Computed values

Ti₈CN in Fm-3m was studied in PET-MAD-S 1.6 (machine-learned potential), where its transverse speed of sound in a polycrystal equals 3.706 km/s and its elastic Debye temperature equals 504.3 K. Within TPSS, zinc-blende InP in F-43m is found to have a volume of 26.3 Å³/atom. In the lab, it shows a volume of 25.03 Å³/atom (diffraction). AuCs₂As in Cmcm was studied in r²SCAN, where its calculated smallest direct gap equals 1.248 eV. Within TASK, LiNa₃Cs₂F₆ in C2 is found to have a calculated band gap of 9.57 eV. Al₂GeS in I-42d was studied in r²SCAN, where its lowest optical phonon at the zone centre (negative if imaginary) equals 104.2 cm⁻¹, its mean lattice thermal conductivity at 300 K equals 16.78 W/(m K), its lattice thermal conductivity across the c axis at 300 K equals 16.32 W/(m K), its lattice thermal conductivity along the c axis at 300 K equals 17.72 W/(m K) and its mean lattice thermal conductivity at 300 K with a single isotope of each element equals 17.54 W/(m K). Ga₄MgP₄S in R3m was studied in PET-MAD-S 1.6 (machine-learned potential), where its elastic constant C44 equals 31.42 GPa, its Poisson's ratio (Hill average) equals 0.266, its longitudinal speed of sound in a polycrystal equals 5.896 km/s, its transverse speed of sound in a polycrystal equals 3.331 km/s and its elastic Debye temperature equals 401.3 K. Within PBEsol, ZnNiNa₂O₄ in P2/m (remark: without LO-TO splitting) is found to have a highest zone-center phonon of 534 cm-1. Within r²SCAN, Pb₄SiGe₃ in P3m1 is found to have a density of states within about 0.2 eV of the Fermi level of 0.139 states/eV per atom. Within HSE06, LaCoP in I41md (-1.6% biaxial strain in the (001) plane) is found to have a calculated band gap of 0.00 eV. Cu₅Rh in Cmmm was studied in r²SCAN, where its calculated band gap equals 0.00 eV. HfO₂ in P4₂/nmc (+3% [001] uniaxial strain) was studied in r²SCAN, where its calculated band gap equals 5.33 eV. Experiment gives HfO2 (phase not stated) a band gap of 6.0 eV (gate dielectric). Si₄Ge₃Sn in Cm was studied in HSE06 (remark: doubtful), where its calculated band gap equals 0.31 eV. SnRbP in R3m was studied in WC, where its volume equals 31.0 Å³/atom. IrKRb₂O₆ in Fm-3m was studied in GW (G0W0@r2SCAN), where its calculated band gap equals 2.03 eV. GePb2 in P3m1 was studied in PBEsol, where its bulk modulus equals 36 GPa. Within PBEsol, alpha-Ti (+2.4% biaxial strain parallel to (10-10)) (remark: without LO-TO splitting) is found to have a highest zone-center phonon of 154 cm-1. Sn₃ScC₃N in Pm was studied in LDA, where its electron effective mass equals 0.55 m_e. Rh₃AsP in I2₁2₁2₁ was studied in PBEsol, where its lowest optical phonon at the zone centre (negative if imaginary) equals -61.10 cm⁻¹. Within LAK, Co₂ZrP₂ in P-3m1 (remark: doubtful: it includes the strain energy of another functional's geometry) is found to have a formation energy of -0.73 eV/atom. Within PBEsol+U, IrLa in P6₃/mmc is found to have a density of states within about 0.2 eV of the Fermi level of 0.351 states/eV per atom and a mean Fermi velocity of 4.993 10⁵ m/s. Ba3Sr4O7 in Immm (-1.2% uniaxial strain along [001]) was studied in rigid-ion Morse (force field), where its volume equals 18.6 Å³/atom. Within PBEsol, CdAs₂ in I4₁22 (-3% (001) biaxial strain, out-of-plane dimension fixed) is found to have a mean distance to the nearest neighbour of 2.510 Å, a shortest distance from As to its first shell of neighbours of 2.446 Å and a longest distance from As to its first shell of neighbours of 2.639 Å. Within PBEsol, HgCu₂SiSe₄ in I-42m (-3% biaxial strain parallel to (001)) is found to have a lowest optical phonon at the zone centre (negative if imaginary) of 34.43 cm⁻¹. Al₅InN₄P₂ in P3m1 was studied in r²SCAN, where its density equals 3.662 g/cm³, its mean distance to the nearest neighbour equals 1.993 Å, its lattice constant a equals 3.164 Å, its lattice constant c equals 19.24 Å and its mean distance from the In site to its 4 nearest neighbours equals 2.994 Å. Within HSE06, CaSr₃O₈ in P2 is found to have a mean distance from Sr to its 8 nearest neighbours of 2.543 Å and a mean distance from Ca to its 8 nearest neighbours of 2.450 Å. Within r²SCAN, RuRh2 in Immm is found to have a volume of 13.6 Å³/atom. Zn₂Ca₂SeS₃ in C2 was studied in PBEsol, where its electron effective mass equals 0.24 m_e. Within r²SCAN, Zn₃Cd₄S₆Se in R3m (at a pressure of 3 GPa) (remark: without LO-TO splitting) is found to have a highest zone-center phonon of 353 cm-1. Within EV93, WMnSr₂O₆ in I4/m (remark: not the ground state) is found to have a calculated band gap of 0.52 eV. AlAg₃La₂ in Cm was studied in r²SCAN, where its mean distance from the Al site to its 10 nearest neighbours equals 3.116 Å. BiAlScLiO₆ in R3 (+3% [1-100] uniaxial strain, lateral dimensions fixed) was studied in r²SCAN, where its mean distance to the nearest neighbour equals 1.983 Å, its shortest distance from Al to its first shell of neighbours equals 1.911 Å and its longest distance from Al to its first shell of neighbours equals 1.984 Å. Within r²SCAN, Ga₄Ca₂Se₅S₃ in P1 is found to have a mean electronic relative permittivity of 5.791 and a long-wavelength refractive index (mean over directions) of 2.406.